Computed values

Formula, Space group, Case, Method, Calculated band-gap energy [eV], expt.
orthorhombic Be4 O3 S1, "Amm2, #38", -2% (001) biaxial strain, r²SCAN+D3(BJ), 3.42, -
As2Se3, P-3m1, +1.6% biaxial strain in the (0001) plane, HSE06+D3, 0.81, unstrained As2Se3 (amorphous): optical gap = 1.76 eV (Tauc plot)
trigonal Ni-Au-Pb compound NiAuPb2, "P-3m1, #164", -, PBEsol+DMFT, 0.00, -
hcp hafnium metal, -, +1% (10-10) biaxial strain, HSE06, 0.00, "unstrained Hf (P63/mmc): band gap = 0 eV (a metal, no gap)"
beta-cristobalite silicon(IV) oxide, "I-42d, #122", +1% strain applied along the [110] axis, HSE06, 7.64, "unstrained SiO2 (hexagonal, P3121): band gap = 8.9 eV (direct)"
rhombohedral Bi1 Ca2 O6 Sb1, "R-3, #148", -, DD-r²SCANH, 4.64, -
tetragonal Ti-Co compound Ti2Co, "I4/mcm, #140", -, HSE06, 0.00, "Ti2Co (Fd-3m): band gap = 0 eV (a metal, no gap)"
cubic Ag1 H6 Li1 Na1 Rh1, "F-43m, #216", -, r²SCAN+D3(BJ)-ATM, 2.93, -
aluminium antimonide, -, P = 2 GPa, HSE06, 1.74, "AlSb (zincblende, F-43m) at ambient pressure: band gap = 1.63 eV"
Cu3Cd, Pm-3m, on the lattice of Au3Cd, optB88-vdW, 0.00, -
Al6P3AsSb2, P3m1, +0.5% uniaxial strain along [0001], r²SCAN, 0.52, -
tetragonal C2 N1 V1 Zr2, "I4/mmm, #139", in the unit cell of Zr2TaC2N, BEEF-vdW, 0.00, -